Simulation summary

With HSE06@PBE, we obtain for the K4SeTe (11-20) surface (R-3m) (film thickness 11.1 Å) a calculated bandgap of 2.5 eV.
With rev-vdW-DF2, we obtain for a (110)-oriented surface of scandium indium nitride (ScInN2) (P4/mmm) (film thickness 4.6 Å) a calculated bandgap of 0.0 eV.
Calculations on sphalerite-type cadmium(II) selenide with HSE06 yield a calculated bandgap of 1.5 eV. Experimentally, it has a band gap of 1.7 eV (zincblende, 300 K).
With HSE06, we obtain for a (100)-oriented surface of NbP2 (niobium diphosphide) (C2/m) (film thickness 7.7 Å) a calculated bandgap of 0.0 eV.
Calculations on SnSiC2 (P-4m2) with B3LYP yield a calculated bandgap of 2.6 eV.
With r2SCAN0, we obtain for HfTiGe2O8 (P-1) a calculated bandgap of 4.6 eV.
Calculations on the Ga3PAs2 (10-10) surface (P63mc) (film thickness 3.4 Å) with HSE06@PBE yield a calculated bandgap of 2.6 eV.
Calculations on a (001)-oriented film of Co2CuAl intermetallic (~8 Å thick, indexed on the ordered crystal's axes, outermost Al replaced by In) with PBEsol yield a calculated bandgap of 0.0 eV.
With PBE, we obtain for gamma-lithium aluminium oxide a calculated bandgap of 4.6 eV.
Calculations on potassium palladium hydride (K2PdH4) (I4/mmm) with GW (G₀W₀@PBE) yield a calculated bandgap of 4.6 eV.
Calculations on cubic SrTiO3 (Pm-3m) with GW (G₀W₀@PBE) yield a calculated bandgap of 3.4 eV. Experimentally, SrTiO3 (Pm-3m) has a band gap of 3.26 eV (an indirect gap, at a low temperature, by optical absorption, on a single crystal).
Calculations on the (010) surface of MgMnS2 (Cm) (7.3 Å film) with HSE06 (remark: not the ground state) yield a calculated bandgap of 2.5 eV.
With PBE+D3(BJ), we obtain for W2MoS5Se (Cm) a calculated bandgap of 0.8 eV.
Calculations on Cd3Hg3S3TeSe2 (P31m) with HSE06 yield a calculated bandgap of 0.6 eV.
With HSE06@PBE, we obtain for the triclinic ruthenium tetraphosphide (001) surface (film thickness 18.8 Å) a calculated bandgap of 1.2 eV. In the lab, bulk RuP4 (h, triclinic, P-1) shows a band gap of 0.64 eV (powder, 400 to 550 K, thermal gap, twice the resistivity activation energy, resistivity vs temperature).
With PBE0@PBE, we obtain for a two-dimensional (2D) nanosheet of Zr3S4Se2 (C2/m) (1L) a calculated bandgap of 2.3 eV.
With PBE0, we obtain for cubic BaSnO3 (Pm-3m) a calculated bandgap of 2.7 eV. Experimentally, it has a band gap of 2.95 eV (cubic perovskite, single crystal, optical transmission).
With HSE06, we obtain for tetragonal PbTiO3 (P4mm) a calculated bandgap of 2.9 eV.
With PBE0@PBE, we obtain for Sb4SeS5 (Cm) a calculated bandgap of 0.8 eV.
With r²SCAN, we obtain for B4N3P (Cm) a calculated bandgap of 1.1 eV.
With HSE06, we obtain for SnGeO4 (Immm) a calculated bandgap of 2.5 eV.
With HSEsol, we obtain for B1 yttrium(III) nitride a calculated bandgap of 1.0 eV. In the lab, it shows a band gap of 1.5 eV.
Calculations on SnO (Pnma) with HSE06 yield a calculated bandgap of 2.3 eV. Measurements on SnO (P4/nmm) find a band gap of 0.7 eV.
Calculations on a two-dimensional (2D) nanosheet of cadmium zinc chloride (CdZnCl4) (C2/m) (1L) with HSE06@PBE yield a calculated bandgap of 5.4 eV.